Computed values

Task: estimate the r²SCAN result for Y5Hf (Cmmm).
Answer: site moments (Hf) 0.51 μB

Task: estimate the r²SCAN result for Am4CmN5 (I4/m, tetragonal).
Answer: site moments (Am) 5.59 μB and site moments (Cm) 6.50 μB

Task: estimate the r2SCAN+rVV10 result for Np2AcK3Te6 (C2/m, monoclinic).
Answer: site moments (Np) 3.87 μB

Task: estimate the r2SCAN+rVV10 result for U2TlCs3Te6 (C2/m, monoclinic).
Answer: site moments (U) 2.26 μB

Q: What does r²SCAN give for Ni5Fe2Zr2 (C2/m, monoclinic)?
A: The site moments (Zr) is -0.21 μB and the site moments (Fe) is 2.65 μB.

Task: estimate the r²SCAN result for rhombohedral Fe17Y2N3.
Answer: site moments (Y) -0.14 μB and site moments (N) 0.04 μB

Q: What does r²SCAN give for ZnPt9Mo2 (P4/mmm, tetragonal)?
A: The site moments (Mo) is 1.04 μB.

Task: estimate the r²SCAN result for LaCa2Ba (R3m, rhombohedral).
Answer: site moments (Ba) 0.26 μB and site moments (La) 0.13 μB

Task: estimate the r2SCAN+rVV10 result for Am2Fr3Cl8 (P-1, triclinic).
Answer: site moments (Am) 6.14 μB

Q: What does r²SCAN give for Pt4Ni4Mo (I4/mmm, tetragonal)?
A: The site moments (Mo) is -0.09 μB, the site moments (Ni) is 0.65 μB and the site moments (Pt) is 0.11 μB.

Task: estimate the r2SCAN+U result for PuPoO4 (I41/amd, tetragonal).
Answer: site moments (Pu) 3.66 μB

Task: estimate the r²SCAN result for V2FeRu3 (P4/mmm).
Answer: site moments (V) -0.46 μB and site moments (Fe) 3.37 μB

Task: estimate the r²SCAN result for VNi3Te2S2 (Cmm2, orthorhombic).
Answer: site moments (V) 0.21 μB, site moments (Te) 0.04 μB and site moments (S) 0.04 μB

Q: What does r2SCAN+U give for CuLi2P4O12 (P-1, triclinic)?
A: The site moments (Cu) is 0.74 μB.

Task: estimate the r2SCAN+U result for FeK2Cl2F2 (C2/m, monoclinic).
Answer: site moments (Fe) 3.33 μB, site moments (Cl) 0.05 μB and site moments (F) 0.05 μB

Q: What does r2SCAN+U give for Cs2VOF4·H2O (C2/c, monoclinic)?
A: The site moments (V) is 0.74 μB.

Task: estimate the r²SCAN result for Eu2Mn5Al12 (R-3m).
Answer: site moments (Eu) 6.79 μB

Task: estimate the r²SCAN result for Zn4Rh3Mn (P4/mmm, tetragonal).
Answer: site moments (Mn) 3.86 μB

Task: estimate the r2SCAN+U result for TlVS2O8 (R-3, rhombohedral).
Answer: site moments (V) 1.58 μB

Q: What does r²SCAN give for Al8Fe4Sc (I4/mmm, tetragonal)?
A: The site moments (Sc) is -0.21 μB and the site moments (Fe) is 1.92 μB.
In experiments on Al8Fe4Sc (I4/mmm), the ordered moment is 1.23 μB (single crystal, for Fe, 8 K, single-crystal neutron diffraction).

Task: estimate the r²SCAN result for Ti3AuO (Pm-3m).
Answer: site moments (Ti) 0.40 μB and site moments (Au) 0.04 μB

Q: What does r²SCAN give for Pt3PdFe4 (Pmmm, orthorhombic)?
A: The site moments (Pd) is 0.38 μB.

Q: What does r²SCAN give for RhMnAs2 (Pmn21, orthorhombic)?
A: The site moments (Mn) is 3.55 μB.

Q: What does r²SCAN give for GaAuV4N2 (P-6m2, hexagonal)?
A: The site moments (Au) is 0.08 μB.